DFT results

According to r2SCANh, LiBaTaSe4 (space group I222) has a calculated bandgap of 2.56 eV.
According to r2SCAN, AuVS2 (space group R3m) has a formation energy of -0.81 eV atom⁻¹.
At the r2SCAN level, NpTi2O6 (space group C2/m) shows a volume of 12.4 Å³/atom.
According to r2SCAN+rVV10, LiTl2Cl3 (space group Cmcm) has a volume of 25.9 Å³/atom.
At the r2SCAN+rVV10 level, AgNa3S2 (space group Ibam, orthorhombic) shows a formation energy of -1.01 eV atom⁻¹.
According to r2SCAN, Ti4VS5 (space group P-6m2) (no spin) has a formation energy of -1.50 eV atom⁻¹.
At the HSE06 level, Au2LuLaO4 (space group C2/m, monoclinic) shows a volume of 17.5 Å³/atom.
At the r2SCAN level, LaNi3Rh2 (space group P6/mmm) shows a ρ of 9.33 g/cm³, a decomposition energy ΔE_d (compound minus competing phases) of 109 meV/atom, a cohesion energy of 5.05 eV atom⁻¹ and a N(E_F) of 0.82 per eV per atom.
At the r2SCAN+rVV10 level, MgCoAl2 (space group P21/c) shows a volume of 14.8 Å³/atom.
According to r2SCAN, PdRhBaAs2 (space group I-4m2, tetragonal) has a net magnetic moment μ of 0.00 μ_B/atom.
At the HSE06 level, Na4SiO4 (space group P-43n, cubic) shows a net magnetic moment μ of 0.00 μ_B/atom.
According to PBE, Ga3Y5 (space group P63/mcm, hexagonal) has a net magnetic moment μ of 0.00 μ_B/atom.
According to HSE06, CuB9N9I (space group P3, trigonal) has a calculated bandgap of 3.13 eV.
According to r2SCAN, In2Rh (space group P4/mmm, tetragonal) has a net magnetic moment μ of 0.00 μ_B/atom.
At the r2SCAN level, RhPt2Al2 (space group P4/mmm) shows a ρ of 12.92 g/cm³, a cohesion energy of 5.78 eV atom⁻¹ and a N(E_F) of 0.247 per eV per atom.
According to PBE, thortveitite-type Mg2As2O7 has a volume of 12.3 Å³/atom. Measurements on it find a volume of 11.77 Å³/atom (diffraction).
At the a learned potential, on a structure that the potential relaxed and DFT didn't level, ScNa3B2O6 (space group P-1, triclinic) shows a V_MLIP (MLIP-relaxed geometry, not DFT-relaxed) of 10.98 Å³/atom, a ΔE_f with both energy and relaxation from an ML potential instead of DFT of -2.769 eV atom⁻¹ and a MLP-predicted formation energy with respect to competing phases for a structure relaxed by the MLP only, without DFT of 6 meV/atom. When ScNa3B2O6 (P21/c) is measured, the volume is 11.13 Å³/atom (153 K, diffraction).
At the r2SCAN level, L10 PtFe shows a net magnetic moment μ of 1.78 μ_B/atom. Measurements on it find a net moment of 1.7 μB/atom.
At the r2SCAN level, ZrY2O4Te (space group P4/mmm, tetragonal) shows a net magnetic moment μ of 0.00 μ_B/atom.
According to PBE, Fe7Mo6 μ phase has a volume of 12.9 Å³/atom.
At the r2SCAN level, CrNaTe2 (space group P-3m1, trigonal) shows a volume of 26.4 Å³/atom.
According to r2SCAN, PaAl3 (space group R-3m) has an incompressibility of 101 GPa.
At the r2SCAN level, Ti2ThH6 (space group Imm2, orthorhombic) shows a ρ of 6.80 g/cm³, a decomposition energy ΔE_d (compound minus competing phases) of 42 meV/atom, a cohesion energy of 3.77 eV atom⁻¹ and a N(E_F) of 0.37 per eV per atom.
According to r2SCAN, TcZr2H6 (space group I4/mmm, tetragonal) has a net transport spin polarization along the majority-spin direction of 0.0 %.
According to r2SCAN, Mn3Li5N4 (space group P-42m, tetragonal) has a largest site-resolved magnetic moment of 3.17 μ_B, a μ_0M_s of 0.00 T and a magnitude of the spin polarization at the Fermi level of 0.0 %.
At the r2SCAN+rVV10 level, KLiCdTe2 (space group I-4m2) shows a ρ of 4.48 g/cm³, a decomposition energy ΔE_d (compound minus competing phases) of -23 meV/atom and a cohesion energy of 2.77 eV atom⁻¹.
At the HSE06 level, Pb2OBrCl (space group Cmme, orthorhombic) shows a calculated bandgap of 2.97 eV.
At the derived from the filling of voids (a learned potential's choice of filling) level, Cr3O8 (space group P-1, triclinic) (element: Li) shows a gravimetric capacity when filled with Li of 92 mAh/g.
At the r2SCAN level, Ni3B4 (space group Immm, orthorhombic) shows a largest site-resolved magnetic moment of 0.42 μ_B, a μ_0M_s of 0.10 T, a magnitude of the spin polarization at the Fermi level of 9 % and an energy of the lowest non-ferromagnetic order relative to the ferromagnetic state of 3 meV per magnetic atom.
According to r2SCAN+U, TiCuF6 (space group P-1, triclinic) has a formation energy of -2.95 eV atom⁻¹.
At the r2SCAN level, Fe2Cs2AsP (space group P4mm, tetragonal) shows a largest site-resolved magnetic moment of 2.86 μ_B, a μ_0M_s of 0.00 T, a magnitude of the spin polarization at the Fermi level of 0.0 % and an energy of the lowest non-ferromagnetic order relative to the ferromagnetic state of -323 meV per magnetic atom.
According to r2SCAN, PtNi2Mn (space group P4/mmm, tetragonal) has a ρ of 12.15 g/cm³, a cohesion energy of 4.91 eV atom⁻¹ and a N(E_F) of 0.47 per eV per atom.